First-principles data

Within HSE, monoclinic PuCl₅ (C2/c) is found to have a theoretical direct band gap of 2.03 eV and a theoretical energy gap including spin-orbit interaction of 2.03 eV.
The (110) surface plane of cubic TcCuO₄ (P4̄3m) was studied in r²SCAN+U+rVV10, where its surface energy equals 0.43 J/m².
Within r²SCAN, trigonal NiBa₆Ge₁₄Si₉O₅₄ (P3) is found to have a mass density of 4.41 g/cm³, an E_compound − E_competing phases of 24 meV/atom and an atomization energy per atom of 5.57 eV atom⁻¹.
Within r²SCAN, the (010) surface plane of orthorhombic Co₂MnB (Pnma) is found to have a surface energy of 2.63 J/m².
tetragonal Ga₅Sc₄La₆BO₂₄ (I4̄c2) was studied in HSE, where its formation energy per atom equals -3.09 eV atom⁻¹.
Within r²SCAN+U, CuRhO2 (P63/mmc) is found to have a mass density of 7.02 g/cm³ and an E_compound − E_competing phases of -49 meV/atom.
NaGeSi2BO8 (P-1) was studied in r²SCAN+rVV10, where its compression modulus equals 69 GPa.
The (100) surface plane of monoclinic NaSiSe₂ (P2/m) was studied in r²SCAN+rVV10, where its VBM depth below vacuum equals 3.81 eV.
Within vdW-DF-cx, LiGe6(BF4)N6F6 (P21) is found to have a cell volume per atom of 13.9 Å^3/atom.
orthorhombic LaO₃ (Cmcm) was studied in r²SCAN, where its cell volume per atom equals 13.5 Å^3/atom.
orthorhombic GaTi₃N (Cmcm) was studied in r²SCAN, where its cell volume per atom equals 13.5 Å^3/atom.
monoclinic ScZn₂Te₄ (C2/m) was studied in r²SCAN+rVV10, where its cell volume per atom equals 29.2 Å^3/atom.
Within r²SCAN, the (100) surface plane of cubic Sc₃Te₄ (I4̄3m) is found to have an oxygen adsorption energy calculated with the r²SCAN functional of -1.99 eV, a CO adsorption energy (r2SCAN) of -0.80 eV and a ΔE(O*) − ΔE(CO*) computed with r2SCAN of -1.19 eV.
W7Sb8Se14 (P3) was studied in r²SCAN+D4, where its formation energy per atom equals -0.39 eV atom⁻¹.
Within r²SCAN, PbCu4Au3O12 (P2) is found to have a highest magnetic moment on any atom of 0.88 μB, a magnetization of 0.00 T, an absolute DOS spin polarization at E_F of 0.00 % and an energy change from FM to the most stable non-FM ordering of -24 meV per magnetic atom.
Within a fit to the RPA's screening (on r²SCAN's bands), orthorhombic ZnSrO₂ (Pnma) is found to have a reciprocal screening length of 1.41 Å⁻¹.
In experiments on Pt3Sn (Pm-3m), the formation enthalpy is -200 kJ/mol (give or take 0.022, at 298 K, by direct calorimetry). Pt3Sn (P-6m2) was studied in r²SCAN, where its formation energy per atom equals -0.34 eV atom⁻¹.
tetragonal CaLiPO₄ (I4̄) was studied in r²SCAN, where its mass density equals 2.96 g/cm³, its E_compound − E_competing phases equals 44 meV/atom and its atomization energy per atom equals 5.50 eV atom⁻¹.
orthorhombic Cu₂SrGeSe₄ (Ama2) was studied in HSE, where its theoretical band gap equals 1.70 eV.
orthorhombic In₄MgON₄ (Cmc2₁) was studied in the study of doping limits (r²SCAN+rVV10, against HSE06's band edges), where its p-type doping limit relative to the valence band maximum equals 0.33 eV and its n-type doping limit below the conduction band minimum equals -1.73 eV.
Within r²SCAN, monoclinic V₁₁SnS₁₆ (P2/m) is found to have a net magnetization of 0.00 μ_B/atom.
Within GGA-PBEsol, ScPdB3 (P-6m2) is found to have a G-modulus of 118 GPa and a modulus of elasticity in tension of 297 GPa.
When Nb2O5 (orthorhombic, Pbam) is measured, the band gap is 3.5 eV. Within HSE, monoclinic Nb₂O₅ (C2/c) is found to have a theoretical band gap of 3.61 eV.
Within r²SCAN+rVV10, trigonal Re₂Mg₄Te₃O₂₀ (P3̄) is found to have a cell volume per atom of 12.2 Å^3/atom.
Within HSE, GaClF2 (P4/ncc) is found to have a theoretical direct band gap of 3.76 eV.
Within RPBE, the (101̄0) surface plane of hexagonal ZnMg₄La (P6̄m2) is found to have a DFT (RPBE) adsorption energy for N* of -2.02 eV.
orthorhombic ordered SrGa₀.₅Al₀.₅ (Amm2) was studied in r²SCAN+rVV10, where its theoretical band gap equals 0.00 eV.
Within r²SCAN, monoclinic In₄HgGe₄Si₅As₆ (Cc) is found to have a formation energy per atom of -0.09 eV atom⁻¹.
Within HSEsol, rhombohedral ScAuMgO₃ (R3m) is found to have a theoretical band gap of 3.08 eV.
As measured, TlInSe2 (I4/mcm) has a band gap of 1.1 eV. As measured, TlInSe2 (TlSe type, I4/mcm) has a smallest direct gap of 1.36 eV (single crystal, forbidden direct transition fit, optical absorption). Within HSE, TlInSe2 (R-3m) is found to have a theoretical direct band gap of 1.09 eV and a theoretical energy gap including spin-orbit interaction of 0.34 eV.
Within r²SCAN, hexagonal NbSb (P6₃/mmc) is found to have a formation energy per atom of -0.20 eV atom⁻¹.
Within GGA-PBEsol, hexagonal SnPtLu (P6̄2m) is found to have a compression modulus of 127 GPa.